We ran PW91 on VSc2 in P-6m2 and found that its volume is 20.1 Å³/atom.
When Ni2K3F9 in P63/mmc is calculated with PBE+U, the volume is 15.2 Å³/atom.
When AlB7P8 in P-6m2 is calculated with PBE+D3(BJ), the volume is 16.1 Å³/atom.
When CuFeGe2O6 in C222 is calculated with PBE+U, the volume is 16.5 Å³/atom.
We ran PBE on LiNaSO in P3m1 and found that its volume is 17.0 Å³/atom.
We ran PET-OMat-S (machine-learned potential) on TiFe2BaO6 in R3 (+1% uniaxial deformation along [0001]) and found that its volume is 12.4 Å³/atom.
When TaRu3 in R-3m is calculated with PBE, the volume is 14.8 Å³/atom.
We ran PET-OMat-S (machine-learned potential) on NiHfSi2 in P4/mmm and found that its volume is 14.3 Å³/atom.
When Si2CN4 in Aea2 is calculated with PBEsol, the volume is 13.4 Å³/atom.
We ran PBEsol on AlY4N5 in R-3m and found that its volume is 13.1 Å³/atom.
We ran EAM (force field) on hexagonal close-packed nickel (initially HCP) and found that its volume is 10.7 Å³/atom. In experiments on Ni (Fm-3m), the volume is 10.94 Å³/atom (diffraction).
When PtBeS3 in Cmcm (P = 4 GPa) is calculated with r²SCAN+rVV10, the volume is 17.2 Å³/atom.